Formula, Symmetry, Case, Theory, Remark, EA [eV], experiment
PbS, P63mc, "(11-20) surface, 4.1 Å film", PBE, -, 3.07, PbS (Fm-3m): electron affinity 4.6 eV (300 K)
Ta2O5, Cmmm, "(110) face, 11.0 Å thick film", PBEsol, -, 4.21, Ta2O5 (phase not stated): electron affinity 3.3 eV
chalcopyrite CuGaSe2, -, "(110) face, 7.9 Å thick film", PBE, -, 3.94, CuGaSe2 (I-42d): electron affinity 4 eV
SnGe5, Imm2, "(010) face, 18.5 Å film with H-terminated surfaces", PBEsol, -, 4.03, -
In3NPSb, P3m1, "(11-20) surface, 4.0 Å film", PBEsol, -, 3.80, -
Al5PAs4, I-4m2, "(100) face, 4.0 Å thick film", HSE06, -, 3.44, -
Cd3ZnS2Se2, R3m, "(11-20) face, 6.2 Å thick film", PBEsol, -, 4.08, -
MgO, Fm-3m, "(001) surface, 6.3 Å film", PW91, -, 1.83, "MgO (rocksalt, Fm-3m): electron affinity 0.85 eV (300 K)"
In2AlAs3, I-4m2, "(100) face, 6.4 Å thick film", PBE, -, 4.61, -
InGaS2, -, atomically thin sheet, HSE06, doubtful, 3.98, -
portlandite CaH2O2, -, "atomically thin sheet, layer count 3", r2SCAN+D3(BJ), -, 0.62, -
Ga2S2Se, Cc, "(010) surface, 13.1 Å film", PBEsol, -, 4.61, -
MgTe, -, "(10-10) thin film, ~7 Å thick", r2SCAN, -, 3.91, -
NaSbTe2, R-3m, "(11-20) face, 4.4 Å thick film", LDA, -, 3.37, -
InGaAsSb, R3m, "(11-20) face, 6.6 Å thick film", PBEsol+D3, -, 4.52, -
α-Ga2O3, R-3c, "(0001) face, 6.7 Å thick film", PBEsol, -, 4.09, Ga2O3 (C2/m): electron affinity 4 eV (approximate)
GaS, R-3m, "atomically thin sheet, layer count 3", r2SCAN, -, 3.75, -
In2SeS, P-3m1, "sheet, 3 layers", LDA, doubtful, 4.80, -
GaAl3AsSb3, R3m, "(11-20) face, 10.8 Å thick film", PBE, -, 4.24, -
HfSSe, -, "Va_Hf× center in a sheet, 36-atom supercell", PW91, -, 6.23, -
AlN, -, atomically thin sheet, MS2, -, 2.23, -
rutile-type SiO2, -, "(110) face, 14.8 Å thick film", r2SCAN+D4, -, 3.54, "SiO2 (amorphous): electron affinity 0.9 eV (300 K, approximate)"
zinc-blende SnGe, -, "(110) face, 4.3 Å film with H-terminated surfaces", PBE, -, 3.12, -
YScN2, P4/mmm, "(110) surface, 4.7 Å film", HSE06, -, 1.96, -
WZ InAs, -, "(11-20) face, 12.9 Å thick film", PBE, -, 4.20, InAs (phase not stated): electron affinity 4.9 eV (vacuum-cleaved surface)
zinc-blende CdS, F-43m, "(110) face, 12.4 Å thick film", LDA, -, 4.84, "CdS (P63mc): electron affinity 4.8 eV (single crystal, photoemission)"
LiAlH4, P-43m, "(110) face, 5.7 Å thick film", AM05, -, 2.32, -
rhombohedral WS2, -, "atomically thin sheet, layer count 4", r2SCAN+rVV10, doubtful, 3.97, -
AgAlSSe, Cc, "(010) face, 12.5 Å thick film", PBE, -, 4.10, -
WTiO4, P21/c, "(001) face, 9.9 Å thick film", PBE, -, 4.66, -
Sr2ZrTiO6, I4/m, "(100) face, 11.2 Å thick film", PBE, -, 3.06, -
LaCuOSe, P4/nmm, "(100) face, 4.0 Å thick film", HSE03, -, 2.57, -